Simulation summary

Within r²SCAN, Cs2 O12 Te3 Zr1 [R$\bar{3}$m] is found to have a volume of 15.4 Å3/atom.
Within r²SCAN, P4 S1 Sc5 [I4/m] is found to have a volume of 18.6 Å3/atom.
Within r²SCAN, Ag1 Cs2 F6 Pd1 [Fm$\bar{3}$m] is found to have a volume of 17.2 Å3/atom.
Ga2 Ni5 Si1 [I4/mmm] was studied in r²SCAN, where its volume equals 11.2 Å3/atom.
Au2 Pd1 Sr3 [Cmmm] was studied in r²SCAN, where its volume equals 26.8 Å3/atom.
Cr1 Si1 Zr1 [P4/nmm] was studied in r²SCAN, where its volume equals 16.6 Å3/atom.
SrCaSn2Br8 [P2/m] was studied in r2SCAN+rVV10, where its volume equals 34.5 Å3/atom.
Within r²SCAN, H7 Na5 O18 Se4 [P$\bar{1}$] is found to have a volume of 11.8 Å3/atom. As measured, H7 Na5 O18 Se4 (P-1) has a volume of 11.94 Å³/atom (diffraction).
Within r²SCAN, Ba1 Gd2 O5 Zn1 [Pnma] is found to have a volume of 14.3 Å3/atom. In the lab, Ba1 Gd2 O5 Zn1 (Pnma) shows a volume of 14.36 Å³/atom (diffraction).
F5 Fe1 Pb1 [C2/c] was studied in r2SCAN+U, where its volume equals 16.0 Å3/atom.
Within r²SCAN, Hf1 Li8 O6 [R$\bar{3}$] is found to have a volume of 8.8 Å3/atom.
Within r²SCAN, Pd12 Pt1 Sn3 [P4/mmm] is found to have a volume of 15.8 Å3/atom.
Within r²SCAN, Co2 Er6 Ga1 [Immm] is found to have a volume of 23.3 Å3/atom.
Ir2 Sr1 Zn3 [Cmcm] was studied in r²SCAN, where its volume equals 18.6 Å3/atom.
O4 Pd1 Ru1 [Cmmm] was studied in r²SCAN, where its volume equals 10.6 Å3/atom.
Within r²SCAN, B2 O6 Pd1 Sn1 [P$\bar{1}$] is found to have a volume of 10.5 Å3/atom.